Simulation summary

## copper cobalt tin sulfide (Cu2CoSnS4) [I-42m]
optB88-vdW results
spin magnetic moment μS on the cobalt atom: 1.92 μB

## CoGa3 [P42/mnm]
MS2 results
spin magnetic moment μS on the cobalt atom: 0.00 μB

## spherocobaltite (CoCO3)
r2SCAN results
spin magnetic moment μS on the cobalt atom: 2.58 μB

## B2 AlCo
revTPSS results
spin magnetic moment μS on the cobalt atom: 0.00 μB

## Fe2CoGa [F-43m]
r2SCAN results
spin magnetic moment μS on the cobalt atom: 1.55 μB

## cochromite (Cr2CoO4)
HSEsol results
spin magnetic moment μS on the cobalt atom: 2.47 μB
spin magnetic moment μS on the chromium atom: 2.44 μB

## CoSb2O6 [P42/mnm]
revTPSS results
spin magnetic moment μS on the cobalt atom: 2.53 μB
measured: ordered moment = 3.3 μB (for Co, give or take 0.2, extrapolated to 0 K, by neutron diffraction)

## B20 CoSi
vdW-DF2 results
spin magnetic moment μS on the cobalt atom: 0.00 μB

## Al2Co3Si3O12 garnet
r2SCAN results
spin magnetic moment μS on the cobalt atom: 2.63 μB

## CoBr2 [P-3m1]
PBE+D3 results
remark: D3 may have made this false
spin magnetic moment μS on the cobalt atom: 2.45 μB
measured: ordered moment = 2.8 μB (hexagonal, for Co, neutron diffraction)

## cobalt boride (CoB) [Pnma]
revTPSS results
spin magnetic moment μS on the cobalt atom: 0.00 μB

## CoPS3 [C2/m]
revPBE+D3 results
spin magnetic moment μS on the cobalt atom: 0.73 μB
measured: ordered moment = 3.4 μB (monoclinic layered van der Waals, for Co, neutron diffraction)